NbS$_5$Se$_3$W$_3$ [Cm]
functional: optB86b-vdW
remark: doubtful
electronic DOS in a window of about ±0.4 eV centered on the Fermi energy: 0.257 states/eV per atom

NbS$_2$ [R$\bar{3}$m], atomically thin sheet, 1L nanosheet
functional: DFT (PBEsol)
WF: 5.36 eV

CoFe$_2$Ni$_3$O$_8$ [R$\bar{3}$m]
functional: DFT (PBEsol)
remark: doubtful: the cell and its end members may not have kept one structure
enthalpy of mixing ΔH$_{mix}$ from the Fd$\bar{3}$m end members FeNi$_2$O$_4$ and FeCo$_2$O$_4$: -105.4 meV atom⁻¹

AlCo [P4/mmm], Al-site In, -2% (001) epitaxial strain, dopant fraction 1/16
functional: DFT (PBE)
lattice parameter a: 2.794 Å
c-axis length: 2.967 Å
average distance from the dopant site to its 8 nearest neighbors: 2.534 Å
relative change in volume per atom: 1.998 %

HKS [P2$_1$/m], (110)-oriented surface, 9.5-Å-thick slab
functional: PBE+D3
ionization potential (IP): 4.58 eV

InSe [Pnnm], (001)-oriented surface, 6.2-Å-thick slab
functional: HSE06@PBE
remark: doubtful
calculated band gap E$_g$: 1.26 eV
measured: bulk InSe (layered bulk crystal, polytype not specified, R3m): band gap 1.35 eV (optical transmission)

As$_2$Sb$_2$Se$_3$Te$_3$, neutral vacancy on the Sb sublattice (next to 3 Se and 2 Te) in a sheet, supercell size: 30 atoms
functional: DFT (PBE)
remark: doubtful
WF: 5.03 eV

La$_2$O$_4$Zn [I4/mmm]
functional: DFT (PBEsol)
lattice parameter a: 3.888 Å
c-axis length: 12.58 Å
theoretical density: 7.112 g/cc
mean distance to the closest neighbouring atom: 2.137 Å
average bond length from Zn to its 4 closest atoms: 1.944 Å

Ta3NbCr8 [P3m1]
functional: DFT (PBEsol)
theoretical density: 10.80 g/cc
mean distance to the closest neighbouring atom: 2.536 Å
lattice parameter a: 4.841 Å
c-axis length: 7.968 Å
average bond length from Ta to its 16 closest atoms: 2.875 Å
average bond length from Nb to its 16 closest atoms: 2.876 Å

BCLi [P6$_3$/mmc], (11$\bar{2}$0)-oriented surface, 4.1-Å-thick slab
functional: DFT (PBE)
mean distance to the closest neighbouring atom: 1.687 Å
film thickness measured between the outermost atomic centers: 3.695 Å
minimum atomic pair distance r$_{min}$: 1.411 Å

TaVO5 [P2/m]
functional: DFT (PBE)
atomic volume: 15.8 Å3/atom
measured: TaVO5 (Pnma): volume 16.19 Å³/atom (diffraction)

rutile-type O$_2$W, (001)-oriented surface, 9.3-Å-thick slab
functional: DFT-LDA
remark: doubtful: it includes the strain energy of another functional's geometry
surface energy γ: 2.07 J/m2

AsGaIn$_2$N$_2$ [Imm2], (010)-oriented surface, 3.7-Å-thick slab
functional: DFT-LDA
WF: 3.87 eV

Mg3Zn2O5 [R-3m], neutral Mg vacancy (site 2 of 2), 40-atom cell
functional: r2SCAN meta-GGA
calculated largest gap near E$_F$: 3.418 eV
calculated E$_{gap}$ (HOMO-LUMO): 0.000 eV

Heusler MnNi$_2$Sn [Fm$\bar{3}$m], (110)-oriented surface, 8.4-Å-thick slab
functional: DFT (PBE)
net spin moment: 1.08 μB per atom

GaLi$_2$Rh [F$\bar{4}$3m], neutral vacancy on the Li sublattice (next to 4 Li and 4 Rh), supercell size: 32 atoms
functional: DFT (PBEsol)
mean radial displacement of the defect's first coordination shell (positive outward): -0.107 Å
maximum atomic displacement in the host lattice: 0.121 Å

AlGa$_2$N$_3$ [Imm2], (010)-oriented surface, 9.5-Å-thick slab
functional: PBE+D3(BJ)
electron affinity: 3.72 eV

ordered Sn$_{0.5}$Ge$_{0.5}$O$_2$ [I$\bar{4}$m2]
functional: DFT (PBE)
atomic volume: 12.6 Å3/atom

AgCu$_3$O$_2$ [Cmce], (110)-oriented surface, 8.7-Å-thick slab
functional: DFT (PBEsol)
ionization potential (IP): 5.60 eV

Bi$_2$O$_2$Se [I4/mmm]
functional: PBE+D4
calculated largest gap near E$_F$: 0.408 eV
calculated E$_{gap}$ (HOMO-LUMO): 0.408 eV

ZB AsIn, neutral vacancy on the As sublattice, supercell size: 32 atoms
functional: DFT (PBEsol)
remark: doubtful
total magnetization of the cell: 0.198 μ_B
highest spin magnetic moment among all atomic sites: 0.021 μ_B

Ge$_2$Sr, (11$\bar{2}$0)-oriented slab, about 8 Å thick, with lanthanum in place of the outermost strontium
functional: DFT (PBE)
WF: 3.87 eV

ordered In$_{0.5}$Ga$_{0.5}$Se [C2/m]
functional: r2SCAN+D3(BJ)
remark: doubtful: it includes the strain energy of another functional's geometry
heat of formation: -0.61 eV atom⁻¹

Al$_2$GaSb$_3$ [P3m1], neutral Sb-on-Ga antisite defect, supercell size: 24 atoms
functional: DFT (PBE)
calculated E$_{gap}$ (HOMO-LUMO): 0.000 eV